DFT results

triclinic sodium lithium nickel oxide Na2LiNi3O6 (#2), (010)-plane biaxial strain: -1.5% by r²SCAN => calculated band gap 0.00 eV
monoclinic Mg10GeBi (#5), (001)-plane biaxial strain: +2.4% by LDA => calculated band gap 0.00 eV
tungsten molybdenum oxide WMo3O12, nanosheet by GGA-PBEsol (remark: doubtful: the gap is so narrow that the bands may be crossed or inverted) => calculated band gap 0.08 eV
trigonal Ga4TeSe3 (#164), P-3m1 chemical order, 0% hetero-pairs by HSE => calculated band gap 1.48 eV
NbInN2Br2, nanosheet by HSE => calculated band gap 2.22 eV
monoclinic AlSc2BN4 (#8) by rev-vdW-DF2 => calculated band gap 2.20 eV
CdI2-type MgBr2 (P-3m1), +1% biaxial strain in the (0001) plane, other dimensions held by GW (G0W0@PBE) => calculated band gap 6.29 eV [measured: unstrained MgBr2 (P-3m1): band gap = 8.2 eV]
orthorhombic W-Ti-Al compound W3Ti2Al4 (#21) by GGA-PBEsol => calculated band gap 0.00 eV
orthorhombic Zr4CN3 (#65), (001)-plane biaxial strain: +1.5%, cell clamped out of plane by LDA => calculated band gap 0.00 eV
trigonal titanium bismuth iodide TiBiI (#156), pressure: 1 GPa by rVV10 => calculated band gap 0.00 eV
trigonal MoSSe (#164) by GW (G0W0@PBE) => calculated band gap 0.88 eV [measured: MoSSe (Janus 1H monolayer, P3m1): optical gap = 1.75 eV (monolayer, 77 K, photoluminescence)]
rhombohedral bismuth ruthenium iron oxide BiRuFe2O6 (#146) by SCAN => calculated band gap 0.00 eV
cubic cesium gold cobalt fluoride Cs2AuCoF6 (#225) by GGA-PBE => calculated band gap 0.46 eV
cubic strontium titanate, pressure: 2 GPa by PBE0 => calculated band gap 4.09 eV [measured: SrTiO3 (Pm-3m) at ambient pressure: band gap = 3.2 eV (bulk)]
orthorhombic ZrSi2O6 (#21) by HSE06@PBE => calculated band gap 6.78 eV
hexagonal Al2SeS (#187), (0001)-plane biaxial strain: +4.5% by HSE06@PBE => calculated band gap 1.73 eV
orthorhombic AlGaAsSb (#25), (001)-plane biaxial strain: -3%, cell clamped out of plane by GGA-PBE => calculated band gap 0.15 eV
orthorhombic AlGaNP (#26), (001)-plane biaxial strain: +1.5% by HSE06@PBE => calculated band gap 0.93 eV
monoclinic indium gallium antimonide In2GaSb3 (#9), (010)-plane biaxial strain: +1% by r²SCAN => calculated band gap 0.00 eV
tetragonal cadmium magnesium zinc telluride Cd4Mg3ZnTe8 (#119), pressure: 1.5 GPa by GGA-PBEsol => calculated band gap 1.29 eV
CuAu-ordered Ga2PAs by HSE => calculated band gap 1.82 eV [measured: Ga2PAs (alloy, F-43m): band gap = 2.0 eV (300 K)]
trigonal cadmium zinc sulfide CdZn2S3 (#156), ε_[1-100] = -1.2%, uniaxial by r²SCAN => calculated band gap 1.90 eV
vanadium disulfide, nanosheet, +0.75% uniaxial strain along the shortest lattice vector by LDA => calculated band gap 0.00 eV
orthorhombic SnZn2Li6Ir6Ge (#42) by MS2 => calculated band gap 0.00 eV
hexagonal tin dioxide (#180) by HSE06@PBE => calculated band gap 3.73 eV [measured: SnO2 (phase not stated): band gap = 3.6 eV (bulk, approximate)]
In2AgF3 (P-3m1) by PBE0@PBE => calculated band gap 1.71 eV
orthorhombic zirconia (#29), ε_[010] = +3%, uniaxial by GGA-PBE => calculated band gap 3.72 eV [measured: ZrO2 (phase not stated): band gap = 5.8 eV (gate oxide)]
W2NCl8 (P-1), -1% biaxial strain in the (001) plane by GGA-PBE => calculated band gap 0.00 eV
cubic CsNaGeF6 (#216), lattice fixed to that of NaTlGeF6 by HSE06@PBE => calculated band gap 8.27 eV
c-boron nitride by GW (G0W0@PBE) => calculated band gap 6.09 eV [measured: band gap = 6.4 eV (cubic)]
Sn6S5Se (Amm2) by HSE => calculated band gap 0.35 eV
BaAgNiP2 (I-4m2) by GGA-PBEsol => calculated band gap 0.00 eV